Simulation summary

We ran GFN1-xTB (tight binding) on 3R-niobium(IV) selenide in No. 160 ((0001)-plane biaxial strain: -0.5%) (remark: doubtful: it relaxed to a cell whose proportions differ from the given one's by over 8%; without LO-TO splitting) and found that its highest optical phonon frequency at Γ is 269 cm^-1. When KAuS3 in C2/c is calculated with HSEsol, the calculated direct band gap is 2.919 eV. When hexagonal tungsten monophosphide in No. 194 (from an initial WZ structure) is calculated with optB88-vdW, the ΔHf is 0.30 eV/atom. When rhombohedral Ta2W4Mo in No. 166 (+0.8% uniaxial deformation along [0001]) is calculated with PET-MAD-S 1.6 (machine-learned potential) (remark: without LO-TO splitting), the highest optical phonon frequency at Γ is 207 cm^-1. When tetragonal WZnAl2 in No. 119 is calculated with mBEEF, the ΔHf is -0.12 eV/atom. We ran EAM (force field) on monoclinic FePtNi10 in No. 12 and found that its wavenumber of the lowest-lying optical phonon at the Brillouin zone centre (negative if imaginary) is 86.20 cm^-1. We ran CHGNet 0.3.0 (machine-learned potential) on monoclinic In2PbBr2I2 in No. 12 ((100)-plane biaxial strain: +0.8%) and found that its volume per atom is 39.9 A^3/atom. We ran HSE on NbTiMo2 in Imm2 and found that its volume per atom is 16.1 A^3/atom. We ran r²SCAN on monoclinic TiAu2 in No. 10 and found that its lattice parameter a is 4.253 angstrom, its unit-cell edge length b is 3.936 angstrom, its lattice constant c is 6.531 angstrom, its ρ_calc is 14.19 g/cc, its average nearest-neighbor distance is 2.816 angstrom and its average distance between Au and its 12 nearest neighbours is 2.907 angstrom. We ran HSE on orthorhombic TiAlMoNi in No. 35 and found that its density of states within about 0.4 eV of the Fermi energy is 0.584 states/eV per atom and its highest zone-center phonon frequency of the computed cell is 347.2 cm^-1. When half-Heusler sodium zinc antimonide is calculated with r²SCAN, the volume per atom is 23.0 A^3/atom. Experimentally, NaZnSb (P4/nmm) has a volume of 24.61 Å³/atom (diffraction). When HgPbSnSe3 in P3m1 is calculated with GGA-PBEsol, the density of states within about 0.2 eV of the Fermi energy is 0.158 states/eV per atom. When cubic LiZrRhPb in No. 216 (keeping the LiZrRhSn lattice) is calculated with GGA-PBEsol, the calculated VBM–CBM gap is 1.34 eV. When trigonal NiPd2In3 in No. 164 is calculated with SevenNet-0 (machine-learned potential), the c44 is 6.81 GPa, the νH is 0.460, the longitudinal acoustic velocity (polycrystalline average) is 3.571 km/s, the speed of sound (shear waves, polycrystal) is 0.969 km/s and the Debye characteristic temperature from elastic data is 127.3 K. When InGa3P2Sb2 in R3m (+4.5% shear strain between [11-20] and [1-100]) is calculated with r²SCAN, the energy difference ΔE with respect to the unstrained lattice is 5.627 meV/atom and the shearing stress is 1.586 GPa. When low cristobalite (silicon dioxide) ((001)-plane biaxial strain: +0.5%) is calculated with HSE, the calculated VBM–CBM gap is 7.38 eV. When unstrained SiO2 (amorphous, fused silica) is measured, the band gap is 9.0 eV (298 K).